1. calcite CaCO3 in R-3c, +1.6% biaxial strain in the (0001) plane: r2SCAN directionally averaged hole effective mass (harmonic mean) 2.768 m₀, total energy per atom referenced to zero strain 2.543 meV atom⁻¹, avg. in-plane stress (+ = tension) 2.227 GPa
2. Au$_4$PbSiP$_4$ in Amm2, No. 38: PBEsol (remark: doubtful: it includes the strain energy of another functional's geometry) enthalpy of formation -0.02 eV per atom
3. ordered In$_{0.5}$Ga$_{0.25}$Al$_{0.25}$N in C2, No. 5: PET-OMat-S (machine-learned potential) V/N 13.4 Å^3/atom
4. α-WP$_2$: MACE-MPA-0 (machine-learned potential) V/N 14.9 Å^3/atom [expt.: volume 14.60 Å³/atom (diffraction)]
5. gallium scandium oxide (Ga$_3$ScO$_6$) in R3, No. 146, in the Ga$_3$AlO$_6$ lattice: revPBE theoretical band gap 3.62 eV
6. intermetallic Ag$_3$In$_2$Sn in P4/mmm, No. 123: MACE-MPA-0 (machine-learned potential) C$_{44}$ 2.19 GPa, VRH Poisson's ratio 0.457, polycrystalline longitudinal sound velocity 2.655 km/s, S-wave velocity of the polycrystalline material 0.751 km/s, Debye temperature derived from elastic moduli 91.38 K
7. B20 CoSi in P213, +0.8% biaxial strain in the (111) plane: PET-OMat-S+D3(BJ) (machine-learned potential) (remark: without LO-TO splitting) highest Γ-point phonon frequency 449 cm-1 [expt.: unstrained CoSi (B20 cubic, P213): highest zone-centre phonon 423.4 cm⁻¹ (single crystal, 40 K, inelastic neutron scattering)]
8. intermetallic HfPd in Pm$\bar{3}$m, No. 221: PBEsol enthalpy of formation -0.63 eV per atom [expt.: HfPd (Cmcm): formation enthalpy -134.8 kJ/mol (high-temperature mixing calorimetry at 1400 K)]
9. cubic LaAlO$_3$: HSE06@PBE theoretical smallest valence-to-conduction band gap at the same k-point 5.350 eV [expt.: LaAlO3 (rhombohedral perovskite, R-3c): band gap 5.5 eV (single crystal, 300 K, VUV optical absorption)]
10. α-HgI2 in P42/nmc, +2.4% biaxial strain in the (001) plane: PBE+D3(BJ) lowest optical phonon frequency at Γ (imaginary shown as negative) 15.52 cm-1
11. strontium titanium zirconium oxide (SrTi$_2$ZrO$_6$) in P4/mmm, No. 123, 4 GPa: PBEsol V/N 11.2 Å^3/atom
12. SrSnHfTiO6 in F-43m: LAK theoretical band gap 2.87 eV